First-principles data

At the LDA level, AuNiPdIn (P3m1) (remark: doubtful: it includes the strain energy of another functional's geometry) shows a formation energy of 0.10 eV/atom. According to r2SCAN, HfNb$_{2}$O$_{8}$Zr (Pm) (remark: doubtful: it includes the strain energy of another functional's geometry) has a formation energy of -3.18 eV/atom. According to PBEsol, Mg3Cd5O8 (P3m1) has a formation energy of -1.59 eV/atom. At the PBE+D3(BJ) level, ordered PbI$_{0.25}$Cl$_{1.75}$ (Pm) shows a formation energy of -1.25 eV/atom. According to PBEsol, OsSb2 (Pnnm) has a formation energy of -0.02 eV/atom. Measurements on it find a formation enthalpy of -0.0767 eV/atom (powder, high-temperature direct synthesis calorimetry). At the PBE level, Al$_{2}$O$_{6}$SrZr (R32) (remark: doubtful: it includes the strain energy of another functional's geometry) shows a formation energy of -2.98 eV/atom. At the SevenNet-0 (machine-learned potential) level, a two-dimensional crystal of S$_{4}$Se$_{2}$Sn$_{2}$Ti shows a formation energy of -0.68 eV/atom. At the PBE level, Mg$_{2}$S$_{6}$ScTa (Fm$\bar{3}$m) shows a formation energy of -0.72 eV/atom. At the r2SCAN+rVV10 level, IrPdSi$_{4}$Ti$_{2}$ (Pm) (remark: doubtful: it includes the strain energy of another functional's geometry) shows a formation energy of -0.54 eV/atom. According to r2SCAN, Li$_{2}$NbO$_{6}$Ta (C2) has a formation energy of -2.85 eV/atom. At the optB88-vdW level, N$_{2}$SiZn (P$\bar{6}$m2) shows a formation energy of 0.36 eV/atom. According to PBE, Ge$_{2}$Ni$_{10}$Tm (P4/nmm) has a formation energy of -0.31 eV/atom.